With HSE06, we obtain for SmH<sub>3</sub> in P-3c1, trigonal (remark: 4f levels left out) a calculated electronic band gap of 0.43 eV.
Calculations on BeNaKBr<sub>4</sub> in P2<sub>1</sub>/m, monoclinic with HSE06 yield a calculated electronic band gap of 5.61 eV.
With r2SCAN, we obtain for ZrCo6Zn6 in Immm a calculated electronic band gap of 0.00 eV.
With HSE06, we obtain for Zn<sub>2</sub>SrSb<sub>2</sub> in P-3m1, trigonal a calculated electronic band gap of 0.38 eV. In experiments on Zn2SrSb2 (P-3m1), the band gap is 0.27 eV (polycrystal, thermal gap from the Seebeck maximum).
With GW (G₀W₀@r²SCAN), we obtain for MgBaTe<sub>2</sub>O<sub>7</sub> in Ama2, orthorhombic a calculated electronic band gap of 4.54 eV.
With r2SCAN, we obtain for AgPt<sub>4</sub>Sr<sub>2</sub>As<sub>3</sub> in P-4m2, tetragonal a calculated electronic band gap of 0.00 eV.
With HSE06, we obtain for Pd2UP2 in P-3m1 a calculated electronic band gap of 0.00 eV.
Calculations on IrRuBaGe<sub>2</sub> in I-4m2, tetragonal with r2SCAN yield a calculated electronic band gap of 0.00 eV.
With HSE06, we obtain for Mn<sub>2</sub>O<sub>3</sub> in C2/c, monoclinic a calculated electronic band gap of 2.47 eV. Experiment gives Mn2O3 (ζ, perovskite, P-1) a band gap of 0.45 eV (direct).
With HSE06, we obtain for NiRh2Pt in P4mm a calculated electronic band gap of 0.00 eV.
With HSE06, we obtain for SnTaNbO6 in P-31c a calculated electronic band gap of 2.40 eV.
With r²SCAN+U, we obtain for PtNiLiO<sub>4</sub> in Imma, orthorhombic a calculated electronic band gap of 0.21 eV.
Calculations on YCa<sub>2</sub>SbO<sub>6</sub> in R3, rhombohedral with HSE06 yield a calculated electronic band gap of 5.63 eV.
With HSE06, we obtain for CsKAs2P in Fmmm a calculated electronic band gap of 0.94 eV.
With HSE06, we obtain for AgPbF6 in P-1 a calculated electronic band gap of 2.78 eV.
With HSE06, we obtain for CaY2HfN4 in P2/m a calculated electronic band gap of 0.49 eV.
Calculations on PaEuO<sub>4</sub> in R-3m, rhombohedral with HSE06 yield a calculated electronic band gap of 3.78 eV.
Calculations on SrCaTe2 in R-3m with HSE06 yield a calculated electronic band gap of 2.34 eV.
With r²SCAN+rVV10, we obtain for Mn2TeSe3 in P-3m1 a calculated electronic band gap of 0.00 eV.
Calculations on CrAg<sub>3</sub>S<sub>4</sub> in I-42m, tetragonal with HSE06 yield a calculated electronic band gap of 0.00 eV.
Calculations on ZnEuGeS<sub>4</sub> in Fddd, orthorhombic with HSE06 yield a calculated electronic band gap of 0.74 eV. When ZnEuGeS4 (orthorhombic, Fdd2) is measured, the band gap is 2.26 eV (single crystal).
With HSE06, we obtain for AsI<sub>3</sub> in R-3, rhombohedral a calculated electronic band gap of 2.83 eV. In the lab, it shows a band gap of 2.08 eV (293 K, indirect, optical absorption).
With HSE06, we obtain for V<sub>3</sub>TiS<sub>8</sub> in P6<sub>3</sub>mc, hexagonal a calculated electronic band gap of 0.15 eV.
With HSE06, we obtain for PbMnIn4S8 in R3m a calculated electronic band gap of 0.00 eV.
Calculations on hydroboracite (CaMgB<sub>6</sub>O<sub>8</sub>(OH)<sub>6</sub>·3H<sub>2</sub>O) with HSE06 yield a calculated electronic band gap of 7.35 eV.
With HSE06, we obtain for CrNa<sub>6</sub>H<sub>8</sub> in Fm-3m, cubic a calculated electronic band gap of 0.00 eV.
With HSE06, we obtain for CsCu2F5 in P21/c a calculated electronic band gap of 4.54 eV.
With HSE06, we obtain for Sn<sub>5</sub>Ga<sub>2</sub>Ba<sub>5</sub> in C2/m, monoclinic a calculated electronic band gap of 0.00 eV.
With HSE06, we obtain for NaH<sub>2</sub>SeI in Pmma, orthorhombic a calculated electronic band gap of 4.54 eV.
With HSE06, we obtain for C<sub>10</sub>H<sub>8</sub>HgI<sub>2</sub>N<sub>2</sub>S<sub>2</sub> in C2/c, monoclinic a calculated electronic band gap of 3.97 eV.
With HSE06, we obtain for C<sub>20</sub>H<sub>12</sub>FeN<sub>8</sub>Pd in P-1, triclinic a calculated electronic band gap of 2.88 eV.
With HSE06, we obtain for Co<sub>15</sub>O<sub>28</sub> in P-1, triclinic a calculated electronic band gap of 2.05 eV.